- pyrite-type palladium diantimonide, (001) face, 12.9 Å thick film: AM05 (remark: doubtful: it includes the strain energy of another functional's geometry) surface energy γ 0.73 J/m2
- TaSnS3Se [No. 6]: rev-vdW-DF2 formation enthalpy -0.74 eV per atom
- GeSiO4 [P21]: PBE min. internuclear distance 1.623 Å
- Mg2GeSiN4 [P21]: PBEsol harmonic average of the effective mass of holes over crystal directions 1.600 m₀, Voigt–Reuss–Hill shear modulus 93.14 GPa, E_Hill 235.4 GPa, VRH Poisson's ratio 0.264, polycrystalline longitudinal elastic wave velocity v_l 8.733 km s⁻¹, transverse sound velocity v_t of the polycrystalline aggregate 4.948 km s⁻¹
- InAl2Sb3 [No. 156]: CHGNet 0.3.0 (machine-learned potential) cell volume per atom 31.9 A^3/atom
- CsSbO2 [No. 15]: PBEsol formation enthalpy -1.59 eV per atom
- SnPb2SiCGe3 [No. 38]: PBE density of states N(E) averaged over approximately E_F ± 0.2 eV 0.133 states/eV per atom
- ordered NbAs0.5P0.5 [No. 7], (010) face, 9.6 Å thick film: PBE surface energy γ 1.87 J/m2
- ordered AlAs0.5P0.5 [No. 156], (11-20) face, 11.9 Å thick film: LDA (remark: doubtful: it includes the strain energy of another functional's geometry) surface energy γ 0.90 J/m2
- CdMnCl4 [P2/m], sheet, 1 layer: r2SCAN+rVV10 magnetic moment 0.83 Bohr magnetons per atom
- cotunnite-type calcium hydride [No. 62], neutral vacancy on the H sublattice (VH) (11-fold site), 48-atom supercell, H-rich conditions: SevenNet-l3i5 (machine-learned potential) ΔE_f 0.72 eV
- HgZnBiBr [No. 156], (11-20) face, 4.7 Å thick film: PBEsol ionization energy 5.01 eV
- ordered In0.5Ga0.5P [No. 31]: PBE calculated E_g 0.79 eV [experimental value: In0.5Ga0.5P (phase not stated): band gap = 1.83 eV (p-type)]
- HfTa4C5 [R-3m], N substituting for C (site 1 of 3), 1 in 20: r2SCAN+SOC density of states N(E) averaged over approximately E_F ± 0.4 eV 0.271 states/eV per atom
- SnGeSiN4 [No. 6]: r2SCANh calculated widest gap in the density of states around E_F 2.671 eV, calculated energy gap between occupied and unoccupied states 2.671 eV
- ordered Hf0.5Ti0.5Si2 [No. 22]: PET-OMat-S (machine-learned potential) Voigt–Reuss–Hill shear modulus 91.15 GPa, E_Hill 222.9 GPa
- MgNiO2 [No. 166], (10-10) face, 5.2 Å thick film: PBE ⟨d_NN⟩ 1.957 Å, film thickness t from the outermost nuclear positions 5.807 Å, min. internuclear distance 1.897 Å
- α-lead difluoride [No. 62]: PET-MAD-S 1.6 (machine-learned potential) cell volume per atom 16.1 A^3/atom [experimental value: volume = 16.01 Å³/atom (diffraction)]
- Al3PAs2 [I-4m2], (100) surface, 9.9 Å film: RPBE ionization energy 5.17 eV
- ordered Zr0.5Ti0.5N [No. 166], (11-20) face, 7.8 Å thick film: PBEsol (remark: doubtful) density of states N(E) averaged over approximately E_F ± 0.2 eV 0.471 states/eV per atom
- layered lithium cobaltate [No. 166], Pb incorporated on the Co sublattice (PbCo), 1 in every 7 substituted: PBEsol (remark: doubtful) net spin magnetic moment per cell 0.918 μB
- TaNbAsP [Imm2], (010) surface, 10.2 Å film: r2SCAN density of states N(E) averaged over approximately E_F ± 0.2 eV 0.496 states/eV per atom
- CaPbTi2O6 [No. 25]: PBEsol unit-cell parameter a 3.763 Å, unit-cell parameter b 7.597 Å, c-axis lattice parameter 4.393 Å, crystal density 5.805 g/cm^3, ⟨d_NN⟩ 1.965 Å, average distance from Ti to its 5 nearest neighbors 1.909 Å
- Pb5SnSe6 [No. 12], (010) face, 6.4 Å thick film: PBEsol calculated E_g 0.00 eV